Computed values

Calculations on InBAl₂P₄ (Pm) with DFT-r2SCAN (remark: doubtful: it includes the strain energy of another functional's geometry) yield a formation enthalpy of -0.4 eV/atom.
With PBE+U, we obtain for FeCo₂Nb₂O₈ (iron cobalt niobium oxide) (C2/c) a maximum site-projected spin moment of 3.750 Bohr magnetons.
Calculations on Li₃V₂FeO₆ (lithium vanadium iron oxide) (P1̄) with PBE+U yield a maximum site-projected spin moment of 4.260 Bohr magnetons.
With PBE+D3(BJ), we obtain for B1 LiH (+3% uniaxial strain along [110], other dimensions held) a softest optical mode frequency at q = 0 (negative if unstable) of 621.7 cm-1.
Calculations on NbVN2 (Pmm2) (+0.75% biaxial strain in the (001) plane) with DFT-r2SCAN yield a DOS within ~0.2 eV of EF of 0.103 states/eV per atom, an energy difference ΔE with respect to the unstrained lattice of 2.478 meV/atom and an average in-plane stress (σxx + σyy)/2 (tensile > 0) of 5.463 GPa.
With DFT-HSE06, we obtain for Cu3SbS4 (I-43m) (on the lattice of Na3SbS4) a calculated Eg of 1.2 eV. When unstrained Cu3SbS4 (famatinite, I-42m) is measured, the band gap is 0.74 eV (298 K).
With MACE-MPA-0 (machine-learned potential), we obtain for Rb₄SeS₄ (P4̄3m) (+3% shear strain between [110] and [001]) an energy difference ΔE with respect to the unstrained lattice of 0.547 meV/atom and a shear stress τ of 0.160 GPa.
With MACE-MPA-0 (machine-learned potential), we obtain for HfTa2O6 (P-3m1) (remark: doubtful: it relaxed to a cell whose proportions differ from the given one's by over 8%) a softest optical mode frequency at q = 0 (negative if unstable) of 61.15 cm-1.
Calculations on W2Re2S3Se5 (P3m1) with PBE+D3(BJ) yield a density ρ of 9.187 g/cc, an average nearest-neighbor distance ⟨dNN⟩ of 2.476 Å, a cell length a of 3.193 Å, a length of lattice vector c of 25.20 Å and a mean distance between the rhenium site and the 6 closest atoms of 2.501 Å.
Calculations on Zr₃GeO₈ (P4/mmm) with DFT-PBEsol (remark: doubtful: the gap is so narrow that the bands may be crossed or inverted) yield a calculated Eg of 0.1 eV.
Calculations on hcp Ru (P63/mmc) with DFT-PBEsol yield a cell volume per atom of 13 Å^3/atom. Experimentally, it has a volume of 13.57 Å³/atom (diffraction).
Calculations on Ni2PBr (P3m1) with DFT-PBE yield a DOS within ~0.2 eV of EF of 1.043 states/eV per atom, an average vF of 2.121 10⁵ m/s, a spin polarization near the Fermi level of -51.23 % and a maximum site-projected spin moment of 0.761 Bohr magnetons.
Calculations on a sheet of Ga4TeSeS2 (+4% biaxial strain in its plane) with PBE0@PBE (remark: doubtful) yield an EA of 4.2 eV.
Calculations on Ta4CBr (P4mm) with MACE-MPA-0 (machine-learned potential) yield a Voigt–Reuss–Hill shear modulus of 46.13 GPa, an aggregate Young's modulus Y (VRH) of 122.3 GPa, an elastic constant C11 of 220.9 GPa, an elastic constant C12 of 79.92 GPa, an elastic constant C13 of 66.16 GPa and an elastic constant C33 of 190.3 GPa.
With r2SCAN+rVV10, we obtain for willemite-II Si3N4 (I-43d) (+1% biaxial strain in the (001) plane) an energy difference ΔE with respect to the unstrained lattice of 2.378 meV/atom and an average in-plane stress (σxx + σyy)/2 (tensile > 0) of 4.009 GPa.
Calculations on BiFeAl₂O₆ (bismuth iron aluminum oxide) (R3) with DFT-PBE (remark: not the ground state; doubtful) yield an electron effective mass m* of 4.04 mₑ.
Calculations on B₂AsSb (P4̄m2) with MACE-MPA-0 (machine-learned potential) yield a cell volume per atom of 16 Å^3/atom.
With DFT-r2SCAN, we obtain for rutile HfO₂ an elastic constant C33 of 507.6 GPa, an elastic constant C44 of 113.3 GPa and a Hill-averaged Poisson ratio of 0.295. In experiments on HfO2 (phase not stated), the Poisson's ratio is 0.2.
Calculations on BaSrZrSnO₆ (P4₂/mmc) with rigid-ion Morse (force field) yield a cell volume per atom of 14 Å^3/atom.
Calculations on ZrGe3O8 (Pm) with DFT-PBEsol yield a mean distance between the germanium site and the 5 closest atoms of 1.855 Å.
With SevenNet-l3i5 (machine-learned potential), we obtain for HfZrCrN₃ (hafnium zirconium chromium nitride) (Imm2) a formation enthalpy of -1.3 eV/atom.
With DFT (LDA), we obtain for ordered InP₀.₅As₀.₅ (P3m1) a cell volume per atom of 26 Å^3/atom.
Calculations on intermetallic AuCo₂Sn (P6̄m2) with DFT-PBEsol yield a DOS within ~0.2 eV of EF of 1.132 states/eV per atom, an average vF of 2.429 10⁵ m/s, a spin polarization near the Fermi level of -61.60 % and a maximum site-projected spin moment of 1.241 Bohr magnetons.
With PBE+D3(BJ), we obtain for NaSb (sodium antimonide) (P6₃/mmc) (remark: doubtful) an average vF of 3.771 10⁵ m/s.